Q: What does HSE06 give for O13 Ti8 [R-3, rhombohedral]?
A: The theoretical bandgap is 0.5 eV.

Task: estimate the r2SCAN, with independent particles result for Fe3 Ni13 [P-6m2, hexagonal].
Answer: film extinction coefficient at 193 nm 1.70, film refractive index at 193 nm 1.45 and thickness for OD 3 at 193 nm 64 nm

Q: What does r²SCAN give for Ag2SnTe2S [Cmc21]?
A: The density is 5.70 g cm⁻³, the energy relative to competing phases is 40 meV/atom and the cohesive energy per atom is 2.93 eV per atom.

Task: estimate the r²SCAN result for N2 Sr1 Th1 [R-3m, rhombohedral].
Answer: incompressibility 124 GPa

Q: What does r²SCAN give for Fe6Ga [R-3m]?
A: The density is 8.06 g cm⁻³, the energy relative to competing phases is 5 meV/atom, the cohesive energy per atom is 4.48 eV per atom and the DOS at EF is 0.44 per eV per atom.

Q: What does r²SCAN give for Cu2 Se1 Sn1 Te3 Zn1 [P1, triclinic]?
A: The incompressibility is 54 GPa.

Q: What does r2SCAN+rVV10 give for chalcopyrite ZnSiSb2(0 0 1) surface (remark: may be polar)?
A: The surface formation energy is 0.9 J/m^2.

Q: What does r²SCAN give for Co1 V1 [Fd-3m, cubic]?
A: The magnetic moment per atom is 0.9 Bohr magnetons per atom.

Task: estimate the GGA-PBEsol result for Cu3 Pt1 Sr4 [Pmm2, orthorhombic].
Answer: V/N 27 Å³/atom

Q: What does r2SCANh give for Ni1 O4 W1 [P2/c, monoclinic]?
A: The largest atom-resolved magnetic moment is 1.70 Bohr magnetons, the net magnetization is 0.00 T and the energy gain of the FM state over the most stable alternative spin configuration is -10 meV per magnetic atom.
As measured, it has an ordered moment of 2.25 μB (single crystal, for Ni, single-crystal neutron diffraction).

Task: estimate the r2SCAN, from the optical spectrum result for Y3Th [P63/mmc].
Answer: plasma frequency ωp of the free electrons 2.81 eV

Q: What does r2SCAN, for the best-conducting or the mean polarisation give for Al3 C1 Zr5 [P6_3/mcm, hexagonal] (remark: above a zero of ε1 at 1.17 eV that is too damped to count)?
A: The lowest plasmon energy (best-conducting or mean polarization) is 16.25 eV.

Task: estimate the an independent-particle absorption spectrum (r2SCAN, shifted to HSE06's gap) result for Mg1 N2 Ti1 [R-3m, rhombohedral].
Answer: photovoltaic efficiency limit for an absorber thickness of 50 nm 3.1 % and theoretical energy of the absorption threshold above the fundamental gap 1.28 eV

Task: estimate the r2SCAN's bands fitted to HSE06's (with spin-orbit coupling) result for ordered ZnTe0.8S0.2 [Imm2, orthorhombic].
Answer: electronic band gap used (HSE06 hybrid functional, spin-orbit effects included) 1.76 eV

Task: estimate the r²SCAN result for Ga5 La3 O14 Sn1 [P3, trigonal].
Answer: theoretical direct gap Eg^dir 4.22 eV
In the lab, Ga5 La3 O14 Sn1 (P321) shows a band gap of 4.6 eV (UV-vis absorption edge).

Task: estimate the r2SCAN+rVV10 result for ZrGeTe4 [Cmc21].
Answer: lattice thermal conductivity along the a axis at room temperature from the Boltzmann transport equation with r2SCAN 7.41 W m-1 K-1, κL along b at room temperature (r2SCAN, phonon BTE) 1.01 W m-1 K-1, lattice thermal conductivity κL in the c direction at room temperature from the phonon BTE with the r2SCAN functional 2.69 W m-1 K-1, cutoff MFP giving half of the total lattice thermal conductivity at room temperature by the BTE with the r2SCAN meta-GGA 50.5 nm, isotope-pure κph at room temperature, averaged over directions (BTE, r2SCAN) 3.78 W m-1 K-1 and fractional four-phonon contribution to the inverse lifetime of heat-carrying phonons at room temperature from Boltzmann transport theory at the r2SCAN level 5.0 %

Task: estimate the Boltzmann equation in r2SCAN result for Cu2InAlS4 [I-4].
Answer: Wigner coherence term as a fraction of the total lattice thermal conductivity at room temperature (r2SCAN, Boltzmann transport) 2.05 %, anisotropy factor κ_lat(max)/κ_lat(min) at room temperature from the BTE with the r2SCAN meta-GGA 1.09, smallest eigenvalue of the κL tensor at room temperature (r2SCAN-BTE) 5.92 W m-1 K-1, r2SCAN BTE mode-averaged phonon linewidth normalized by frequency at room temperature 3.57 % and average κL (r2SCAN, 300 K) 6.29 W m-1 K-1

Q: What does Boltzmann equation in the hybrid HSE06 give for Mn3 O4 Rb2 [Ibam, orthorhombic] (temperature: 300) (remark: without scattering by spins)?
A: The average lattice thermal conductivity at room temperature (HSE06) is 1.37 W m-1 K-1, the lowest principal lattice thermal conductivity (LTC) at room temperature from an HSE06 phonon BTE calculation is 0.99 W m-1 K-1 and the max-to-min anisotropy ratio of the phonon thermal conductivity at room temperature from HSE06 BTE calculations is 1.90.

Task: estimate the r²SCAN result for NaCa2N [R3m].
Answer: magnetic moment per atom 0.0 Bohr magnetons per atom

Task: estimate the Meep, on r2SCAN result for Co6 Fe1 [C2/m, monoclinic].
Answer: wire-grid PER at 248 nm 18.0 dB and WGP transmission T (λ = 248 nm) 47 %

Task: estimate the r²SCAN result for alpha-V3S.
Answer: superconducting gap variation across the Fermi surface (r2SCAN, SOC-corrected where applicable) 20 %, clean-limit λL (r2SCAN, SOC-corrected where applicable) 129 nm, ξ0 (clean limit, r2SCAN + any SOC correction) 28 nm, λ⟨ω²⟩ (r2SCAN, with any SOC correction) 475 meV² and logarithmic average phonon frequency ω_log in r2SCAN, including any spin-orbit correction 23.8 meV

Q: What does Boltzmann equation in r2SCAN give for Ag1 As1 In2 Te2 [I-4m2, tetragonal] (remark: without scattering by electrons)?
A: The anisotropy factor κ_lat(max)/κ_lat(min) at room temperature from the BTE with the r2SCAN meta-GGA is 1.74, the smallest eigenvalue of the κL tensor at room temperature (r2SCAN-BTE) is 1.63 W m-1 K-1 and the average κL (r2SCAN, 300 K) is 2.43 W m-1 K-1.

Task: estimate the r²SCAN result for Al2 Ga1 N3 [Cm, monoclinic].
Answer: lattice thermal conductivity along the a axis at room temperature from the Boltzmann transport equation with r2SCAN 110.27 W m-1 K-1, κL along b at room temperature (r2SCAN, phonon BTE) 155.99 W m-1 K-1, lattice thermal conductivity κL in the c direction at room temperature from the phonon BTE with the r2SCAN functional 116.51 W m-1 K-1, cutoff MFP giving half of the total lattice thermal conductivity at room temperature by the BTE with the r2SCAN meta-GGA 624.8 nm, isotope-pure κph at room temperature, averaged over directions (BTE, r2SCAN) 134.59 W m-1 K-1 and fractional four-phonon contribution to the inverse lifetime of heat-carrying phonons at room temperature from Boltzmann transport theory at the r2SCAN level 1.9 %

Task: estimate the r²SCAN result for C1 Hf2 N4 [P-3m1, trigonal].
Answer: density 8.22 g cm⁻³, energy relative to competing phases -38 meV/atom and cohesive energy per atom 6.96 eV per atom